{"compound": "ordered Cs0.75K0.25H", "space_group": "Cmmm, orthorhombic", "method": "DFT-PBEsol", "remark": "doubtful", "harmonic average of the effective mass of holes over crystal directions [m₀]": 0.649}
{"compound": "Al1 Ga1 S5", "space_group": "I-4, tetragonal", "method": "DFT-r2SCAN", "harmonic average of the effective mass of holes over crystal directions [m₀]": 0.907}
{"compound": "Hg3 Pb1 Se2 Te2", "space_group": "Cm, monoclinic", "method": "DFT-HSE06", "remark": "doubtful", "harmonic average of the effective mass of holes over crystal directions [m₀]": 0.260}
{"compound": "Ga1 Nb1 O4", "space_group": "F-43m, cubic", "method": "MS-B86bl", "remark": "doubtful", "harmonic average of the effective mass of holes over crystal directions [m₀]": 4.322}
{"compound": "K3Ta2PO9", "space_group": "P-3m1", "method": "BLYP", "harmonic average of the effective mass of holes over crystal directions [m₀]": 1.368}
{"compound": "Ba2 O6 S1 Sr1", "space_group": "Fm-3m, cubic", "method": "DFT-HSE06", "remark": "doubtful", "harmonic average of the effective mass of holes over crystal directions [m₀]": 2.118}
{"compound": "Na1 Rb1 Te1", "space_group": "P4/nmm, tetragonal", "method": "DFT-PBEsol", "remark": "doubtful", "harmonic average of the effective mass of holes over crystal directions [m₀]": 0.955}
{"compound": "Ba2CaB2S6", "space_group": "C2/m", "method": "DFT-PBEsol", "harmonic average of the effective mass of holes over crystal directions [m₀]": 0.645, "Voigt–Reuss–Hill shear modulus [GPa]": 17.33, "E_Hill [GPa]": 45.82, "Hill-averaged Poisson ratio": 0.322, "polycrystalline longitudinal elastic wave velocity vl [km s⁻¹]": 4.381, "polycrystalline shear wave velocity [km s⁻¹]": 2.244}
{"compound": "Li2ReBr4Cl2", "space_group": "P-1", "method": "optB86b-vdW", "remark": "not the ground state; doubtful", "harmonic average of the effective mass of holes over crystal directions [m₀]": 1.913}
{"compound": "Hf1 O6 Sn1 Ti1", "space_group": "P312, trigonal", "method": "MS1", "harmonic average of the effective mass of holes over crystal directions [m₀]": 1.278, "mixing energy relative to Ti2SnO6 and Hf2SnO6 in the P-31m structure [meV per atom]": 8.803}
{"compound": "Ag2 I4 Se1", "space_group": "I4/m, tetragonal", "method": "WC", "remark": "doubtful", "harmonic average of the effective mass of holes over crystal directions [m₀]": 1.567}
{"compound": "Al3 As2 Sb1", "space_group": "Pmn2_1, orthorhombic", "method": "HLE17", "harmonic average of the effective mass of holes over crystal directions [m₀]": 0.370}
{"compound": "H4 Lu2 Te1", "space_group": "R-3m, rhombohedral", "method": "mBEEF", "remark": "doubtful: the cell isn't fully relaxed", "harmonic average of the effective mass of holes over crystal directions [m₀]": 0.130}
{"compound": "O2 Sr1 Zn1", "space_group": "P3_121, trigonal", "method": "DFT-r2SCAN", "harmonic average of the effective mass of holes over crystal directions [m₀]": 2.451, "highest Gamma-point phonon wavenumber of the calculated cell [1/cm]": 641.9}
{"compound": "N4 Nb3 O4 Ta1", "space_group": "Cm, monoclinic", "method": "DFT-r2SCAN", "remark": "doubtful", "harmonic average of the effective mass of holes over crystal directions [m₀]": 1.873}
{"compound": "O7 Sc3 Ta1", "space_group": "C222_1, orthorhombic", "method": "DFT-r2SCAN", "harmonic average of the effective mass of holes over crystal directions [m₀]": 1.934}
{"compound": "Na2 O6 Sn1 Te1", "space_group": "R-3, rhombohedral", "method": "DFT-PBEsol", "harmonic average of the effective mass of holes over crystal directions [m₀]": 3.258, "Voigt–Reuss–Hill shear modulus [GPa]": 71.23, "E_Hill [GPa]": 182.4, "elastic tensor component C11 [GPa]": 260.6, "elastic tensor component C12 [GPa]": 89.77}
{"compound": "Sr3PbO4", "space_group": "Amm2", "method": "DFT-HSE06", "harmonic average of the effective mass of holes over crystal directions [m₀]": 0.289}
{"compound": "Pb2 Se1 Sn1 Te2", "space_group": "Imm2, orthorhombic", "method": "DFT-r2SCAN", "harmonic average of the effective mass of holes over crystal directions [m₀]": 0.091}
{"compound": "F6 Fr3 Lu1", "space_group": "I4/m, tetragonal", "method": "BEEF-vdW", "remark": "doubtful", "harmonic average of the effective mass of holes over crystal directions [m₀]": 3.548}
{"compound": "Br1 C1 I1 N2 Sr2", "space_group": "Cm, monoclinic", "method": "optB86b-vdW", "harmonic average of the effective mass of holes over crystal directions [m₀]": 1.137}
{"compound": "In2Al2Te3S3", "space_group": "Cm", "method": "BEEF-vdW", "harmonic average of the effective mass of holes over crystal directions [m₀]": 0.525}
{"compound": "half-Heusler YNiBi", "space_group": "F-43m, cubic", "method": "DFT-r2SCAN", "harmonic average of the effective mass of holes over crystal directions [m₀]": 0.167, "experiment": "hole mass = 0.4 m_e (powder, 300 K, density-of-states mass from Seebeck and Hall data)"}
{"compound": "Ga1 Na2 S4 Y1", "space_group": "I-4, tetragonal", "method": "DFT-r2SCAN", "remark": "doubtful: two programs disagree under PBEsol", "harmonic average of the effective mass of holes over crystal directions [m₀]": 2.720}